{"compound": "Ge1 Nb4 Se4 Si3", "space_group": "I4̄2m", "method": "rVV10", "remark": "without LO-TO splitting", "highest Γ-point phonon frequency [cm-1]": 450}
{"compound": "Fe2 Ir3 Rh1 Ta2", "space_group": "Fmmm", "method": "DFT-r2SCAN", "remark": "without LO-TO splitting", "highest Γ-point phonon frequency [cm-1]": 243}
{"compound": "BiSI (bismuth sulfoiodide)", "space_group": "P2₁/m", "system": "on the lattice of BiSBr", "method": "r2SCAN+D3(BJ)", "remark": "without LO-TO splitting", "highest Γ-point phonon frequency [cm-1]": 268, "experimental value": "BiSI (Pnma): highest zone-centre phonon 284 cm⁻¹ (film, Raman)"}
{"compound": "L12 Pt₃Cd", "method": "HISS", "remark": "doubtful: differences from other cells or methods may come from unequal k-meshes, smearings or other settings; without LO-TO splitting", "highest Γ-point phonon frequency [cm-1]": 195}